Q: What does r2SCAN give for Y3O4 (C2/c)?
A: The volume per atom is 16.1 Å³/atom.

Q: What does r²SCAN+U+rVV10 give for CuO (R-3c)?
A: The volume per atom is 12.7 Å³/atom.
In experiments on CuO (C2/c), the volume is 9.85 Å³/atom (diffraction).